L12 TiPd3
functional: DFT-PBEsol
enthalpy of formation: -0.68 eV/atom
measured: TiPd3 (P63/mmc): formation enthalpy = -260 kJ/mol, or -0.6737 eV/atom (powder, direct synthesis calorimetry)

Cu2PdAuSn2 (P4/nmm), 2 + 2 superlattice
functional: r²SCAN+SOC
remark: doubtful: it includes the strain energy of another functional's geometry
enthalpy of formation: -0.15 eV/atom